First-principles data

NiCu5Al2 (R-3m)
functional: DFT-PBE
mean density of states in a window of roughly ±0.2 eV centred on EF: 0.331 states/eV per atom

La2MnAlSe6 (P4/mmm)
functional: DFT-PBE
calculated band gap Eg: 0.00 eV

ordered PbTe0.5S0.5 (R-3m)
functional: WC
atomic volume: 29.2 Å³ per atom

Sr2HfMnO6 (P4/mmm), at p = 15 GPa
functional: DFT-PBEsol
remark: not the ground state; doubtful
mean density of states in a window of roughly ±0.2 eV centred on EF: 0.099 states/eV per atom
spin polarisation in the vicinity of the Fermi level: 99.54 %

trigonal tellurium
functional: r2SCAN+rVV10
remark: without LO-TO splitting
ω_max(Γ): 137 cm^-1
experiment: highest zone-centre phonon 141.1 cm⁻¹ (hexagonal (trigonal) tellurium, Raman)

hafnium silicon selenide (HfSiSe) (P4/nmm)
functional: DFT-PBE
B0: 109 GPa

Mn2Sb2O5 (P-3m1)
functional: DFT (LDA)
max. atomic spin moment ms: 4.714 μB

CoAg (P63/mmc)
functional: DFT (LDA)
atomic volume: 13.2 Å³ per atom

CaFe2Ga6Al3 (P6/mmm)
functional: DFT-PBE
max. atomic spin moment ms: 0.710 μB

ordered FeTa2S2.5Se2.5 (Cm), FM
functional: DFT-PBE
remark: doubtful: it includes the strain energy of another functional's geometry
E_f: -0.79 eV/atom

Ta2NbPC2 (Pm)
functional: DFT-PBEsol
mean C-site bond distance (CN = 5): 2.177 Å

Ca3CSe (Pm-3m)
functional: DFT (LDA)
remark: without LO-TO splitting
ω_max(Γ): 393 cm^-1

ordered Hf0.5Zr0.5O2 (Pc), +2% strain along the [010] axis, no transverse cell relaxation
functional: DFT-PBE
calculated band gap Eg: 3.87 eV

Ti3NbN4 (P4/mmm)
functional: DFT-PBE
mean density of states in a window of roughly ±0.2 eV centred on EF: 0.432 states/eV per atom

Zr2SnPtS8 (C2/m), C2/m ordering, 33% unlike pairs
functional: PET-OMat-S (machine-learned potential)
atomic volume: 23.2 Å³ per atom

ordered Hf0.75Zr0.25O2 (P1)
functional: DFT-r2SCAN
E_f: -3.90 eV/atom

orthorhombic CrVO4 (Cmcm), -0.5% uniaxial strain along [001]
functional: SCAN
max. atomic spin moment ms: 2.763 μB
experiment: unstrained CrVO4 (Cmcm): ordered moment 2.1 μB (for Cr, 4.2 K)

wurtzite magnesium telluride
functional: DFT-PBE
total (electronic + ionic) dielectric constant: 8.0
experiment: static permittivity 6.1 (β, wurtzite)

Al8C3Ge3 (C2/m)
functional: DFT-PBEsol
mean density of states in a window of roughly ±0.4 eV centred on EF: 0.227 states/eV per atom

Al2NP (P3m1), biaxially strained by -2.25% in the (10-10) plane, cell otherwise fixed
functional: MACE-MPA-0 (machine-learned potential)
elastic strain energy: 14.45 meV atom⁻¹
mean in-plane stress (negative in compression): -7.029 GPa

PtAgIr3 (R3m)
functional: DFT-PBE
density: 19.17 g cm⁻³
avg. NN distance rNN: 2.724 Å
unit-cell edge length a: 2.770 Å
lattice parameter c: 34.40 Å
mean Ir-site bond distance (CN = 12): 2.773 Å

ordered Mg0.5Zn0.5O (R3m)
functional: DFT-PBE
calculated band gap Eg: 1.73 eV
experiment: Mg0.5Zn0.5O (alloy): band gap 4.5 eV (film, metastable solid solution)

ordered ZnSn0.5Ge0.5O3 (R3)
functional: DFT-PBEsol
remark: doubtful
directional harmonic mean hole mass ⟨1/mh*⟩⁻¹: 2.459 m_e

NbWV2O8 (P2/m)
functional: PET-OMat-S (machine-learned potential)
remark: doubtful: it relaxed to a cell whose proportions differ from the given one's by over 8%
B0: 201 GPa

BaTiO2S (Pm), -1.6% uniaxial strain along [010]
functional: SevenNet-0 (machine-learned potential)
elastic strain energy: 1.254 meV atom⁻¹
σ (uniaxial, tension positive): -1.381 GPa

BaPbZr2O6 (Cm), -2.25% (100) biaxial strain
functional: HSE06@PBE
calculated band gap Eg: 5.26 eV

AlB2-type hafnium diboride (P6/mmm)
functional: DFT-PBEsol
mean density of states in a window of roughly ±0.2 eV centred on EF: 0.096 states/eV per atom
GH: 258.3 GPa
Young's modulus E in the Hill approximation: 583.4 GPa
stiffness matrix element C11: 624.8 GPa
stiffness matrix element C12: 66.44 GPa
stiffness matrix element C13: 126.0 GPa
experiment: shear modulus 223 GPa (ceramic), Young's modulus 480 GPa (hexagonal)

InNiSb2 (P-4m2)
functional: DFT-PBEsol
E_f: 0.09 eV/atom

CrNbN2 (P-6m2), FM
functional: DFT-PBEsol
atomic volume: 9.4 Å³ per atom

ThCr2Si2-type PrCo2Si2 (I4/mmm), -0.8% (001) biaxial strain
functional: DFT-PBE
remark: doubtful
spin polarisation in the vicinity of the Fermi level: 48.37 %

LuRu3C (Pm-3m), -1.2% (110) biaxial strain
functional: DFT-PBEsol
mean density of states in a window of roughly ±0.2 eV centred on EF: 0.711 states/eV per atom
elastic strain energy: 6.280 meV atom⁻¹
mean in-plane stress (negative in compression): -6.080 GPa

Cd2FeGaO5 (Cc)
functional: PBE+U
net magnetization: 0.00 μB per atom